Computed values

Calculations on Ag2MgSn (P4/mmm, tetragonal) with r²SCAN yield an average DOS within approximately ±0.2 eV of the Fermi level of 0.302 states/eV per atom, a free-carrier plasma energy averaged over all directions of 7.722 eV, an in-plane Drude plasma frequency of 7.507 eV, an intraband plasma frequency ωp (E ∥ c) of 8.136 eV, a mean ρ0 × λ over crystal directions of 10.70 10⁻¹⁶ Ω m² and a basal-plane resistivity scaling figure of merit (ρ0λ) of 11.10 10⁻¹⁶ Ω m².
With r2SCAN-L, we obtain for Au3Cu5 (Cmmm, orthorhombic) an average DOS within approximately ±0.2 eV of the Fermi level of 0.304 states/eV per atom.
With r²SCAN, we obtain for MoZr5 (C2/m, monoclinic) an average DOS within approximately ±0.2 eV of the Fermi level of 1.221 states/eV per atom.
With r2SCAN+rVV10, we obtain for GeMn2 (P6_3/mmc, hexagonal) (-0.5% biaxial strain in the (0001) plane) an average DOS within approximately ±0.2 eV of the Fermi level of 0.450 states/eV per atom, a spin polarisation in the vicinity of the Fermi level of -10.47 %, a highest spin magnetic moment among all atomic sites of 3.405 μ_B, an E_strain of 0.543 meV atom⁻¹ and a direction-averaged in-plane stress σip (positive for tension) of -1.619 GPa.
Calculations on AlMnNiRu (F-43m, cubic) (+2.25% uniaxial strain along [001]) with r²SCAN yield an average DOS within approximately ±0.2 eV of the Fermi level of 0.401 states/eV per atom, an average Fermi velocity of 1.999 10⁵ m/s, a spin polarisation in the vicinity of the Fermi level of 74.92 %, a highest spin magnetic moment among all atomic sites of 3.502 μ_B, an E_strain of 3.704 meV atom⁻¹ and a uniaxial stress (tension positive) of 4.023 GPa.
With r2SCAN+rVV10, we obtain for Co3CuTi4 (Pmmm, orthorhombic) (remark: doubtful) an average DOS within approximately ±0.2 eV of the Fermi level of 0.603 states/eV per atom, a spin polarisation in the vicinity of the Fermi level of 44.95 % and a highest spin magnetic moment among all atomic sites of 1.445 μ_B.
Calculations on La2PtAgZn4 (Amm2) with optB88-vdW yield an average DOS within approximately ±0.2 eV of the Fermi level of 0.629 states/eV per atom.
Calculations on Ca2S3Y (P-3m1, trigonal) (-3% uniaxial strain along [0001]) with mBEEF yield an average DOS within approximately ±0.2 eV of the Fermi level of 0.240 states/eV per atom, an E_strain of 5.565 meV atom⁻¹ and a uniaxial stress (tension positive) of -2.814 GPa.
With rSCAN, we obtain for NbPt (P4/nmm) an average DOS within approximately ±0.2 eV of the Fermi level of 0.611 states/eV per atom and an average Fermi velocity of 4.943 10⁵ m/s.
Calculations on Ti2SnS5Se (P3m1) with rVV10 yield an average DOS within approximately ±0.2 eV of the Fermi level of 0.151 states/eV per atom, a polycrystalline shear modulus in the Voigt-Reuss-Hill approximation of 23.09 GPa, a VRH-averaged elastic modulus E of 58.00 GPa, a second-order elastic constant C11 of 126.6 GPa, a second-order elastic constant C12 of 31.28 GPa and a second-order elastic constant C13 of 14.20 GPa.
Calculations on P2PtY (I-4m2, tetragonal) with LDA yield an average DOS within approximately ±0.2 eV of the Fermi level of 0.287 states/eV per atom and an average Fermi velocity of 6.740 10⁵ m/s.
Calculations on C2V2Zr (R-3m, rhombohedral) (on the lattice of TaV2C2) with LDA yield an average DOS within approximately ±0.2 eV of the Fermi level of 0.517 states/eV per atom.
Calculations on C54 titanium disilicide (+2.4% uniaxial strain along [100], other dimensions held) with optB86b-vdW yield an average DOS within approximately ±0.2 eV of the Fermi level of 0.373 states/eV per atom.
With r2SCAN+D3(BJ), we obtain for Bi2Te5 (C2/m, monoclinic) an average DOS within approximately ±0.2 eV of the Fermi level of 0.099 states/eV per atom.
With r²SCAN, we obtain for CrNb5 (Cmmm, orthorhombic) an average DOS within approximately ±0.2 eV of the Fermi level of 1.201 states/eV per atom.
Calculations on Cu7Al (Fm-3m) with vdW-DF3-opt1 yield an average DOS within approximately ±0.2 eV of the Fermi level of 0.262 states/eV per atom.
With LDA, we obtain for RuW (P4_2/mmc, tetragonal) an average DOS within approximately ±0.2 eV of the Fermi level of 1.245 states/eV per atom.
Calculations on MnSn2 (P4/mmm) with HSE06 (remark: not the ground state) yield an average DOS within approximately ±0.2 eV of the Fermi level of 0.471 states/eV per atom, a spin polarisation in the vicinity of the Fermi level of -9.10 % and a highest spin magnetic moment among all atomic sites of 4.347 μ_B. In experiments on MnSn2 (I4/mcm), the ordered moment is 2.33 μB (for Mn).
Calculations on PtRuNi2Si2 (P4mm) with SCAN yield an average DOS within approximately ±0.2 eV of the Fermi level of 0.670 states/eV per atom.
With r2SCAN+rVV10, we obtain for Ir2PdSi2 (P4/mbm, tetragonal) (on the lattice of Co2PdSi2) an average DOS within approximately ±0.2 eV of the Fermi level of 0.260 states/eV per atom.
With r2SCAN+rVV10, we obtain for Al3Rh2Ti (P4/mmm, tetragonal) (+0.75% biaxial strain in the (001) plane) an average DOS within approximately ±0.2 eV of the Fermi level of 0.370 states/eV per atom, an E_strain of 1.170 meV atom⁻¹ and a direction-averaged in-plane stress σip (positive for tension) of 1.821 GPa.
With r²SCAN, we obtain for AuBa2FeN (P4/mmm, tetragonal) an average DOS within approximately ±0.2 eV of the Fermi level of 0.562 states/eV per atom, a spin polarisation in the vicinity of the Fermi level of -26.67 % and a highest spin magnetic moment among all atomic sites of 2.603 μ_B.
Calculations on In3BPSb3 (R3m) with PBEsol yield an average DOS within approximately ±0.2 eV of the Fermi level of 0.109 states/eV per atom, a polycrystalline shear modulus in the Voigt-Reuss-Hill approximation of 24.95 GPa, a VRH-averaged elastic modulus E of 64.88 GPa, a second-order elastic constant C11 of 82.47 GPa, a second-order elastic constant C12 of 36.38 GPa and a second-order elastic constant C13 of 33.99 GPa.
Calculations on Ag4CaAs2 (R-3m) with PBEsol yield an average DOS within approximately ±0.2 eV of the Fermi level of 0.124 states/eV per atom, a polycrystalline shear modulus in the Voigt-Reuss-Hill approximation of 21.87 GPa, a VRH-averaged elastic modulus E of 59.75 GPa, a second-order elastic constant C11 of 140.6 GPa, a second-order elastic constant C12 of 75.73 GPa and a second-order elastic constant C13 of 43.42 GPa.